Simulation summary

When monoclinic sulphur (S) (space group P2₁/c) (ε_[001] = -3.6%, uniaxial) is calculated with HSE06+D3, the average volume per atom is 27.4 Å³/atom. Experimentally, unstrained S (Fddd) has a volume of 26.15 Å³/atom (293 K, diffraction).

When monoclinic BiC₂O₃ (space group C2/m) is calculated with rev-vdW-DF2, the average volume per atom is 14.0 Å³/atom.

We ran PBEsol on rhombohedral Be₂Cd₃Se₄Te (space group R3m) and found that its average volume per atom is 24.5 Å³/atom.

When TlPbI3 (space group Cmcm) (+3.6% biaxial strain in the (001) plane) is calculated with PET-MAD-S 1.6 (machine-learned potential), the average volume per atom is 44.1 Å³/atom. Experimentally, unstrained TlPbI3 (Cmcm) has a volume of 40.81 Å³/atom (diffraction).

We ran vdW-DF2 on monoclinic AsIn₈P₃Pb₂ (space group Pm) and found that its average volume per atom is 30.4 Å³/atom.

We ran PBEsol on tetragonal Ce₂Pt₄Sn₃Zn (space group P4̄m2) and found that its average volume per atom is 20.9 Å³/atom.

When tetragonal AgCrPd₂ (space group P4/mmm) (under 16 GPa pressure) is calculated with rVV10, the average volume per atom is 14.5 Å³/atom.

We ran r2SCAN on wurtzite-derived Mg₂N₃P and found that its average volume per atom is 10.7 Å³/atom. Measurements on it find a volume of 10.87 Å³/atom (diffraction).

When orthorhombic ClHoS (space group Pmmn) is calculated with MACE-MPA-0+D3(BJ) (machine-learned potential), the average volume per atom is 26.0 Å³/atom.

We ran HISS on rhombohedral LiRu₂Sc₄ (space group R3̄m) and found that its average volume per atom is 18.9 Å³/atom.

We ran PET-OMat-S (machine-learned potential) on HfZrTa4Mo2C6 (space group Pm) and found that its average volume per atom is 12.5 Å³/atom.

We ran PBEsol on hexagonal Al₃Cu₂RhSc₃ (space group P6̄2m) and found that its average volume per atom is 16.6 Å³/atom.

When rhombohedral Cd₃Te₈Zn₅ (space group R3m) (under 4.5 GPa pressure) is calculated with r2SCAN, the average volume per atom is 28.5 Å³/atom.

We ran MS2 on tetragonal IrTa₂ (space group I4/mmm) and found that its average volume per atom is 16.5 Å³/atom.

We ran vdW-DF2 on tetragonal CoNi₃Ru₂Si₆ (space group P4mm) and found that its average volume per atom is 13.1 Å³/atom.

When hexagonal zinc(II) selenide (ZnSe) (space group P6₃mc) (starting from P63mc structure 1) is calculated with Stillinger-Weber (force field), the average volume per atom is 22.8 Å³/atom. Measurements on ZnSe (F-43m) find a volume of 22.55 Å³/atom (diffraction).